Computed values

zinc blende BP [F-43m] | r²SCAN | cell volume per atom: 11.7 Å3/atom; vs measured: volume 11.68 Å³/atom (diffraction)
ordered MoS1.5Se0.5, isolated sheet | GGA-PBEsol (remark: doubtful) | ionisation energy: 5.57 eV